Computed values

compound	symmetry	system	functional	remark	mean atomic volume [Å³ per atom]	lab value
LaGaBi₂	P6/mmm	-	r²SCAN	-	29.7	volume = 29.10 Å³/atom (295 K, diffraction)
GaBiN	R-3m	-	r²SCAN+rVV10	-	18.8	-
TlSbTe2	R3m	-	PBE0	-	34.3	TlSbTe2 (R-3m): volume = 32.93 Å³/atom (diffraction)
CoNiCu	P3m1	under 4 GPa pressure	rMS-RPBEl	-	10.8	-
C₁₃H₁₆Ru	P1̄	under 4 GPa pressure	r²SCAN+D3(BJ)-ATM	-	7.1	C13H16Ru (P-1) at ambient pressure: volume = 8.54 Å³/atom (100 K, diffraction)
Sc₃CoZn₂	P4/mmm	-	r²SCAN	-	17.6	-
NaSnCl₃	Pm	-	DFT-LDA	-	30.1	-
CaNiF₅	Immm	-	r²SCAN	-	13.8	-
ordered Zn₄Al₀.₅Ga₀.₅	C2/m	-	HSE	doubtful: it relaxed to a cell whose proportions differ from the given one's by over 8%	15.6	-
TiMo₃	Immm	-	r²SCAN	-	15.7	-
PdLi₈	I4/mmm	-	r²SCAN	doubtful	17.3	-
Ga4Al3N3As4	Imm2	+3% biaxial strain in the (010) plane	GGA-PBEsol	-	17.6	-
HfVAg	P4/nmm	-	r²SCAN+SOC	-	17.3	-
Ba₃As₂P	P6̄2m	-	PET-OMat-S+D3(BJ) (machine-learned potential)	-	34.4	-
ScSb₃Se₄Te₂	Cm	ε_[010] = -3%, uniaxial	rev-vdW-DF2	-	28.3	-
ZrMoSe₂Te₂	P3̄m1	-	r²SCAN+rVV10	-	24.9	-
Ba4Ca2SnGeTe8	C2/m	-	SevenNet-0 (machine-learned potential)	-	37.5	-
HfMoSn₂S₈	C2/m	+0.8% (001) biaxial strain	PET-OMAD-S (machine-learned potential)	-	22.6	-
ordered Ta₀.₅Nb₀.₅CrCo	Imm2	-	r²SCAN	-	13.0	-
Ba₃CaSn₂O₉	P3̄m1	-3% (101̄0) biaxial strain	MACE-MPA-0 (machine-learned potential)	-	15.3	-
cubic antiperovskite Sr3SiO	Pm-3m	-	B3PW91	-	25.7	Sr3SiO (Pnma): volume = 25.54 Å³/atom (diffraction)
NaAu₃ZrTe₄	P4̄2m	-	SevenNet-l3i5 (machine-learned potential)	-	31.6	-
Sr₃In₂O₄Te₂	R3̄m	under 3 GPa pressure	HSE06+D3(BJ)	doubtful: it relaxed to a cell whose proportions differ from the given one's by over 8%	18.5	-
CuSnBi	R3̄m	-	r²SCAN+D3(BJ)	-	23.9	-